Computed values

| Compound | Space group | Case | measured | Method | Remark | Result |
|---|---|---|---|---|---|---|
| BaCl2 | P-62m | - | BaCl2 (Pnma): formation enthalpy -858.5 kJ/mol (298 K, experimental value from the JANAF tables) | optB88-vdW | doubtful: it includes the strain energy of another functional's geometry | formation energy -2.87 eV/atom |
| SiGe | No. 8 | +0.75% shear, axes [001] and [010] | Si0.5Ge0.5 (alloy, amorphous): optical gap 1.43 eV (film, hydrogenated a-Si,Ge:H, about 50 at.% Ge, magnetron sputtered, Tauc plot) | PBE | - | calculated E_g 0.50 eV |
| EuLaNiGa7 | P4mm | - | - | PBE+U | - | formation energy -0.52 eV/atom |
| Nb₂Se₃ | No. 11 | ε_[100] = +2.4%, uniaxial | - | GFN1-xTB (tight binding) | - | DOS within ~0.2 eV of E_F 0.948 states/eV per atom; strain energy 3.068 meV atom⁻¹; uniaxial stress σ (positive in tension) 2.075 GPa |